MoLa₆O₁₂ (R3̄), temperature: 300 / hybrid DFT (HSE06) / κL along c at room temperature (HSE06, phonon BTE): 2.69 W/m-K
MoTeSe (P3̄m1), temperature: 300 / HSE06+D3 / κL along c at room temperature (HSE06, phonon BTE): 3.98 W/m-K
GaCdAgTe₃ (C222), temperature: 300 / hybrid DFT (HSE06) / κL along c at room temperature (HSE06, phonon BTE): 2.12 W/m-K
Ca3Se2S (Cc), temperature: 300 / hybrid DFT (HSE06) / κL along c at room temperature (HSE06, phonon BTE): 4.13 W/m-K
Li5Cu(PO4)2 (Pm), temperature: 300 / hybrid DFT (HSE06) / κL along c at room temperature (HSE06, phonon BTE): 3.28 W/m-K
MoIn₂O₆ (P4₂/mnm), temperature: 300 / hybrid DFT (HSE06) / κL along c at room temperature (HSE06, phonon BTE): 5.57 W/m-K
HfGeO₄ (I4₁/a), temperature: 300 / hybrid DFT (HSE06) / κL along c at room temperature (HSE06, phonon BTE): 9.59 W/m-K
SrLiSbS₃ (P2₁/c), temperature: 300 / hybrid DFT (HSE06) / κL along c at room temperature (HSE06, phonon BTE): 1.08 W/m-K
Cu₂CaO₄ (I4₁/a), temperature: 300 / hybrid DFT (HSE06) / κL along c at room temperature (HSE06, phonon BTE): 18.65 W/m-K
CuAu-type In₀.₅Ga₀.₅As, temperature: 300 / hybrid DFT (HSE06) / κL along c at room temperature (HSE06, phonon BTE): 19.96 W/m-K; vs experimental value: In0.5Ga0.5As (alloy, F-43m): thermal conductivity = 0.05 W/(cm K) (polycrystal, lattice part, minimum of the alloy series)
TiGa₄O₈ (C2/m), temperature: 300 / hybrid DFT (HSE06) / κL along c at room temperature (HSE06, phonon BTE): 7.38 W/m-K
gamma-Sn₃N₄, temperature: 300 / hybrid DFT (HSE06) / κL along c at room temperature (HSE06, phonon BTE): 45.16 W/m-K
GaZnCuTe₃ (Cm), temperature: 300, grain: 20 / hybrid DFT (HSE06) / κL along c at room temperature (HSE06, phonon BTE): 8.23 W/m-K
Y₂SrS₄ (Pnma), temperature: 300 / hybrid DFT (HSE06) / κL along c at room temperature (HSE06, phonon BTE): 1.88 W/m-K
InGeTe₃ (R3̄), temperature: 300 / HSE06+D3 / κL along c at room temperature (HSE06, phonon BTE): 0.81 W/m-K; vs experimental value: thermal conductivity = 0.75 W/(m K) (polycrystal, 95% dense, 295 K, laser flash)
BaGeTeO6 (P312), temperature: 300 / hybrid DFT (HSE06) / κL along c at room temperature (HSE06, phonon BTE): 4.24 W/m-K
K2Pt3SnSe6 (P-3m1), temperature: 300 / hybrid DFT (HSE06) / κL along c at room temperature (HSE06, phonon BTE): 0.38 W/m-K
ordered CuGaSe₀.₅S₁.₅ (C2), temperature: 300 / hybrid DFT (HSE06) / κL along c at room temperature (HSE06, phonon BTE): 8.32 W/m-K
CaBi2Te4 (R-3m), temperature: 300 / HSE06+D3 / κL along c at room temperature (HSE06, phonon BTE): 1.73 W/m-K
GaZn₂CuTe₄ (I4̄2m), temperature: 300 / hybrid DFT (HSE06) / κL along c at room temperature (HSE06, phonon BTE): 10.98 W/m-K
half-Heusler IrZrAs (F4̄3m), temperature: 300 / hybrid DFT (HSE06) / κL along c at room temperature (HSE06, phonon BTE): 15.74 W/m-K
TiC₂O₆ (Pa3̄), temperature: 300 / hybrid DFT (HSE06) / κL along c at room temperature (HSE06, phonon BTE): 1.40 W/m-K
MgZrO3 (R-3), temperature: 300 / hybrid DFT (HSE06) / κL along c at room temperature (HSE06, phonon BTE): 8.77 W/m-K
stannite ZnCu₂SiTe₄, temperature: 300 / hybrid DFT (HSE06) / κL along c at room temperature (HSE06, phonon BTE): 6.09 W/m-K
Ba2MgH6 (P-3m1), temperature: 300 / hybrid DFT (HSE06) / κL along c at room temperature (HSE06, phonon BTE): 5.61 W/m-K
Sc₆TeO₁₂ (R3̄), temperature: 300 / hybrid DFT (HSE06) / κL along c at room temperature (HSE06, phonon BTE): 9.52 W/m-K
Zn2Pd3O8 (C2/m), temperature: 300 / hybrid DFT (HSE06) / κL along c at room temperature (HSE06, phonon BTE): 16.06 W/m-K
BeZn₂MgO₄ (Pmn2₁), temperature: 300 / hybrid DFT (HSE06) / κL along c at room temperature (HSE06, phonon BTE): 23.13 W/m-K
ZnSiAsP (I212121), temperature: 300 / hybrid DFT (HSE06) / κL along c at room temperature (HSE06, phonon BTE): 19.12 W/m-K
ZnAg₂SiTe₄ (I4̄), temperature: 300 / hybrid DFT (HSE06) / κL along c at room temperature (HSE06, phonon BTE): 1.38 W/m-K
Sr₂OTe (P4/nmm), temperature: 300 / hybrid DFT (HSE06) / κL along c at room temperature (HSE06, phonon BTE): 2.72 W/m-K
Cd2ZnSe2S (Imm2), temperature: 300 / hybrid DFT (HSE06) / κL along c at room temperature (HSE06, phonon BTE): 7.75 W/m-K